First-principles data

ScS (scandium sulfide) in #225, using the ScSe cell parameters; PBEsol; mean density of states in a window of roughly ±0.2 eV centred on EF 0.630 states/eV per atom; mean magnitude of the group velocity on the Fermi surface 6.358 10⁵ m/s; intraband plasma frequency ωp (isotropic average) 5.994 eV; direction-averaged ρλ 9.220 10⁻¹⁶ Ω m²
InGaN2 in P3m1; LDA; volume per atom 13.2 Å³ per atom
Ca4SO3 in #221; PBE (remark: doubtful: the cell and its end members may not have kept one structure); ΔE_mix vs. Fm-3m CaS and Fm-3m CaO 236.2 meV atom⁻¹
ordered GaP0.5Sb0.5 in #156; PET-OMAD-S (machine-learned potential); bulk elastic modulus 61 GPa
cubic ReO3, -1.5% uniaxial deformation along [110]; PBE (remark: doubtful); mean density of states in a window of roughly ±0.2 eV centred on EF 0.217 states/eV per atom
AlB2-type ZrB2 in P6/mmm; PBEsol; volume per atom 10.1 Å³ per atom [experimental value: volume = 10.18 Å³/atom (diffraction)]
Rb4Cl3F in #221; PET-OMAD-S (machine-learned potential); volume per atom 32.6 Å³ per atom
GaAlBAs3 in P3m1; PBEsol; Debye temperature from elastic constants 401.0 K
w-BN in #186; PBE; bulk elastic modulus 371 GPa [experimental value: bulk modulus = 410 GPa (wurtzite)]
zinc-blende GaSb in F-43m; PBE; volume per atom 30.0 Å³ per atom
CaAlSiH in P3m1, -2% biaxial strain in the (0001) plane; PBEsol; (0001) out-of-plane strain 1.980 %
zircon-type YAsO4 in I41/amd; PBE; volume per atom 13.5 Å³ per atom [experimental value: volume = 12.40 Å³/atom (diffraction)]
B2 RuAl; r2SCAN; volume per atom 13.3 Å³ per atom [experimental value: volume = 13.39 Å³/atom (diffraction)]
Al5BN6 in #157; PBEsol; hardness (Vickers, empirical estimate) 20.30 GPa; polycrystalline longitudinal elastic wave velocity vl 11.01 km/s; polycrystalline transverse sound velocity 6.372 km/s; Debye temperature from elastic constants 990.7 K
α-Ti in #194, +1.6% biaxial strain parallel to (0001); GFN1-xTB (tight binding); volume per atom 18.5 Å³ per atom [experimental value: unstrained Ti (P63/mmc): volume = 17.64 Å³/atom (diffraction)]
A15 Mo3Ga; PBE; volume per atom 15.3 Å³ per atom [experimental value: volume = 15.06 Å³/atom (65 K, diffraction)]